DFT results

orthorhombic Al4MoTi (space group #38)
functional: PET-OMat-S (machine-learned potential)
volume: 15.5 Å³/atom

monoclinic GaInO3 (space group #12)
functional: PBE+D4
volume: 12.7 Å³/atom
measured: GaInO3 (P63/mmc): volume = 11.42 Å³/atom (diffraction)

tetragonal Hg3SSe2 (space group #119)
functional: DFT-PBE
volume: 29.7 Å³/atom

orthorhombic ordered Ag2Sb0.25As0.75 (space group #38)
functional: MACE-MPA-0 (machine-learned potential)
volume: 19.9 Å³/atom

hexagonal Co2MoP4V (space group #187)
functional: MACE-MPA-0 (machine-learned potential)
volume: 12.6 Å³/atom

tetragonal O3RuSr (space group #140), +3.6% uniaxial strain along [100]
functional: DFT-PBEsol
volume: 12.1 Å³/atom
measured: unstrained O3RuSr (Pnma): volume = 12.08 Å³/atom (diffraction)

monoclinic As3Sb (space group #6), at 2 GPa
functional: DFT (LDA)
volume: 22.1 Å³/atom

Pt2In3 (space group P-3m1)
functional: DFT-PBEsol
volume: 19.8 Å³/atom

monoclinic MoSe8TiZr2 (space group #10), -1.5% uniaxial strain along [010]
functional: PBE+D3(BJ)
volume: 21.6 Å³/atom

rhombohedral AuMn2NiSb2 (space group #160)
functional: PET-OMat-S (machine-learned potential)
volume: 19.8 Å³/atom

eta2-AlCu, +1.2% biaxial strain in the (001) plane
functional: PET-OMat-S (machine-learned potential)
volume: 14.2 Å³/atom
measured: unstrained AlCu (C2/m): volume = 14.03 Å³/atom (diffraction)

orthorhombic Co3NiSi8 (space group #65), at 8 GPa
functional: PET-MAD-S 1.6 (machine-learned potential)
volume: 12.0 Å³/atom

orthorhombic ordered In0.5Ga0.5S (space group #23)
functional: DFT-PBE
volume: 24.0 Å³/atom

orthorhombic Pb3SSe2SnTe (space group #47)
functional: DFT-PBEsol
volume: 28.4 Å³/atom

NbTe4 (space group P4/mcc)
functional: PET-OMAD-S (machine-learned potential)
volume: 28.7 Å³/atom
measured: volume = 28.88 Å³/atom (diffraction)

orthorhombic Al3Cu2Ir (space group #65)
functional: DFT (LDA)
volume: 12.7 Å³/atom

RuAs4 (space group P21/c)
functional: PET-MAD-S 1.6 (machine-learned potential)
volume: 18.9 Å³/atom

trigonal PbSSe2Sn2 (space group #164), -2.4% biaxial strain in the (11-20) plane
functional: DFT-PBEsol
volume: 25.1 Å³/atom

orthorhombic As5Ga3In3P (space group #25), -0.75% uniaxial strain along [001]
functional: DFT-r2SCAN
volume: 25.0 Å³/atom

cubic AgCoFePb (space group #216)
functional: DFT-PBE
volume: 16.7 Å³/atom

TaNbRu6 (space group P4/mmm), -1.5% uniaxial strain along [100]
functional: PET-OMat-S (machine-learned potential)
volume: 14.8 Å³/atom

monoclinic As2In4PSb (space group #8), -1.5% biaxial strain in the (001) plane
functional: revPBE+D3(BJ)
volume: 28.5 Å³/atom

trigonal Cd2SeTe2Zn (space group #156), -1.6% biaxial strain in the (10-10) plane
functional: DFT-PBEsol
volume: 29.6 Å³/atom

NbP (space group I41md), -1.5% biaxial strain in the (110) plane
functional: DFT-PBEsol
volume: 15.2 Å³/atom